Simulation summary

InNiO3 (R3c, no. 161) by HSE06 -> largest single-site spin moment (m_max) 1.210 μ_B
FrRb2Br3 (P-3m1, no. 164) by PBEsol -> average volume per atom 43 Å^3/atom
Ta2Fe3Ga (P63/mmc) by PBEsol+DMFT -> computed band gap Eg 0.0 eV
ZrVSb (I4/mmm), (001) surface, 14.3 Å film by PBEsol -> work function 3.4 eV
K3CrO8 (I-42m, no. 121), neutral Li_i, 24 atoms per supercell by SCAN -> net spin magnetic moment per cell 3 μ_B, largest single-site spin moment (m_max) 2.006 μ_B
W2Se3Te (Pmm2, no. 25), neutral v_W (site 4 of 4), 24 atoms per supercell by r2SCAN+rVV10 -> mean radial shift ⟨Δr⟩ of the defect's first neighbours (negative if inward) 0.009 Å, largest displacement of a host atom 0.252 Å
V2O5 (C2/m, no. 12), two-dimensional structure, 1L by r2SCAN -> IP 9.1 eV
Y2Ga4ScAlN8 (Amm2, no. 38) by PBEsol -> average volume per atom 13 Å^3/atom
InGa3Al2N6 (P31m), (10-10) surface, 4.8 Å film by GW (G0W0 from r2SCAN) -> computed lowest direct bandgap 3.360 eV
In2Al3PAs4 (Cm, no. 8), (010) facet, film 6.1 angstroms in thickness by HSE06 -> computed lowest direct bandgap 1.299 eV
Ir2CoAl (P3m1, no. 156) by mBEEF -> net spin moment 0.5 μB/atom
Ba5Al5Si (P-6m2, no. 187), La_Ba (5-fold site), 1 in every 15 substituted by r2SCAN -> DOS near EF (about ±0.4 eV) 0.377 states/eV per atom
TiTe2 (P6_3mc, no. 186) by HSE06+D3(BJ) -> DOS near EF (about ±0.4 eV) 0.290 states/eV per atom
Nb2WMoSe8 (P-6m2), Ta substituting for Nb, 1 in 6 by GFN1-xTB (tight binding) (remark: doubtful: it relaxed to a cell whose proportions differ from the given one's by over 8%) -> DOS near EF (about ±0.4 eV) 0.572 states/eV per atom
TiNiSi4 (C2/m, no. 12) by SG4 -> DOS near EF (about ±0.4 eV) 0.353 states/eV per atom
TiMo6CrN8 (P-1, no. 2), neutral C_i, 32 atoms per supercell by PBEsol (remark: doubtful: it relaxed to a cell whose proportions differ from the given one's by over 8%) -> DOS near EF (about ±0.4 eV) 0.370 states/eV per atom
UCu2Ge2 (I4/mmm, no. 139), (100) facet, film 4.0 angstroms in thickness by r2SCAN -> work function 4.2 eV
In5AlAs2Sb4 (P1, no. 1), P_Sb (site 2 of 4), 1 in every 12 substituted by PBEsol -> substitution energy -0.3 eV
α-quartz SiO2 by rigid-ion Morse (force field) -> Hill-averaged shear modulus GH 40.71 GPa, Young's modulus (Voigt–Reuss–Hill average) 89.98 GPa, stiffness matrix element C11 86.56 GPa, stiffness matrix element C12 8.80 GPa, stiffness matrix element C13 11.73 GPa, stiffness matrix element C33 106.2 GPa; vs measured: shear modulus 29.47 GPa (quartz, single crystal, effective shear modulus of the quartz crystal microbalance plate, not an isotropic average), Young's modulus 76 GPa (quartz, single crystal, whisker, along whisker axis), C11 86.05 GPa (α-quartz, single crystal, 298 K, constant electric field), C12 6.7 GPa (quartz, single crystal), C13 11.9 GPa (experiment quoted from Kushibiki et al.), C33 105.8 GPa (296 K, ultrasonic pulse-echo)
Ti3TaNb (C2/m), (110) surface, 6.4 Å film by BEEF-vdW (remark: doubtful: it includes the strain energy of another functional's geometry) -> surface energy per unit area 2.2 J/m^2
MgZr12Al3 (P4/mmm, no. 123), Ge_Al (site 1 of 2), 1 in every 6 substituted by optB88-vdW -> DOS near EF (about ±0.4 eV) 0.950 states/eV per atom
Cs2TcBr4I2 (I4/mmm), (100) surface, 7.8 Å film by HISS -> DOS near EF (about ±0.2 eV) 0.538 states/eV per atom
Y2ScRh3 (Cmmm, no. 65), (010) facet, film 14.1 angstroms in thickness by HISS (remark: doubtful: it includes the strain energy of another functional's geometry) -> surface energy per unit area 1.3 J/m^2
hexagonal Ni3In, Ca_In, 1 in every 6 substituted by r2SCAN (remark: doubtful: it includes the strain energy of another functional's geometry) -> substitution energy 1.0 eV